Computed values

Crystal, Space group, Case, measured, Theory, Mean atomic volume [A^3/atom]
Hf4Co4Ge7, I4/mmm, -, -, DFT (r2SCAN), 15
Au2TlBi2, C2/m, -, -, r²SCAN+rVV10, 27
SrAl12, I4/mmm, -, -, DFT (r2SCAN), 18
Ta3Cd2N, P4_132, -, -, DFT (r2SCAN), 16
Sc2SnTe4, R-3m, -, -, DFT (r2SCAN), 32
Ca2GaGeN, P21/m, -, -, DFT (r2SCAN), 22
fluorite-type SrCl2, Fm-3m, -, volume 28.23 Å³/atom (diffraction), r²SCAN+rVV10, 28
Bi15Zr16AsO56, R-3m, -, -, DFT (r2SCAN), 14
TlCuThSe3, Cmcm, -, "volume 26.79 Å³/atom (100 K, diffraction)", DFT (r2SCAN), 28
CeTi2O6, C2/c, -, volume 12.28 Å³/atom (diffraction), DFT (r2SCAN), 12
Mn2Pd7Sn3, I4/mmm, -, -, DFT (r2SCAN), 16
CdHfN2, P3m1, -, -, DFT (r2SCAN), 14
Mg4Ta2O9, P3c1, -, Mg4Ta2O9 (P-3c1): volume 10.82 Å³/atom (diffraction), DFT (r2SCAN), 11
Zr4BN3, Pm-3m, -, -, DFT (r2SCAN), 13
Pb5Hf5O14, P1, -, -, r²SCAN+U+rVV10, 15
Rb2S2, P-62m, -, Rb2S2 (R-3m): volume 39.38 Å³/atom (diffraction), r²SCAN+rVV10, 34
TlAs, P4/nmm, -, -, r²SCAN+rVV10, 25
TiGe, Pnma, -, -, DFT (PBEsol), 16
Mg3Ni2Ga9, Immm, -, -, r²SCAN+rVV10, 16
LaGe2, P6/mmm, no spin, -, DFT (r2SCAN), 24
MgSi(BO3)2, R-3, -, -, DFT (r2SCAN), 8
Mg3P2, P-3m1, -, Mg3P2 (Pn-3m): volume 20.75 Å³/atom (diffraction), hybrid DFT (HSE06), 19
luzonite Cu3AsS4, -, -, Cu3AsS4 (Pmn21): volume 18.46 Å³/atom (diffraction), r²SCAN+rVV10, 18
Co2ZnB, C2/m, -, -, DFT (PBEsol), 10
InSbO3, R-3, -, -, vdW-DF-cx, 17
Hf3TaAl2C2, P3m1, -, -, DFT (r2SCAN), 16
BaTi2O5, C2, -, "volume 12.70 Å³/atom (293 K, diffraction)", DFT (r2SCAN), 13
LaNiC2, Amm2, -, -, DFT (r2SCAN), 14
LuMgCuAs2, P3m1, -, -, DFT (r2SCAN), 20
ZnCrP2O7, P-1, -, -, r²SCAN+U, 11
Zr3N2, R-3c, -, -, r²SCAN+rVV10, 14
YBiFe6(BO3)8, P2, -, -, r²SCAN+U, 10